Simulation summary

sulvanite Cu3NbSe4 [P-43m] by revTPSS → mean atomic volume 22.1 A^3/atom
chalcopyrite ZnSiP2 [I-42d] by LAK → shear modulus (isotropic average) 62.4 GPa, aggregate Young's modulus 153 GPa, isotropic Poisson's ratio 0.225, elastic stiffness c11 152 GPa, elastic stiffness c12 59.7 GPa, elastic stiffness c13 65.1 GPa
NaCl-type barium monosulfide by r2SCAN+D3 → unit-cell parameter a 6.393 Å; vs experiment: a = 6.37 Å (face-centered cubic)
orthorhombic strontium diazide [Fddd, no. 70], using r2SCAN+D4 cell and atomic positions by r2SCAN (remark: of the electrons alone, at long wavelengths) → refractive index 1.68, optical anisotropy Δn 0.362
ε-cobalt monosilicide by LDA → net magnetization 0.00 μB per atom
beta-HfB$_2$O$_5$ by rVV10 → unit-cell parameter a 4.428 Å, unit cell dimension b 6.981 Å, c lattice constant 9.061 Å, interaxial angle β 90.82 deg; vs experiment: a = 4.384, b = 6.905, c = 8.973 Å (X-ray diffraction, on the paper's own axes)
spinel cadmium selenochromite [Fd$\bar{3}$m, no. 227] by AM05 → formation energy -0.47 eV per atom
monoclinic lead(II) chromate [P2$_1$/c, no. 14] by r2SCANh → mean atomic volume 14.6 A^3/atom; vs experiment: volume = 14.62 Å³/atom (diffraction)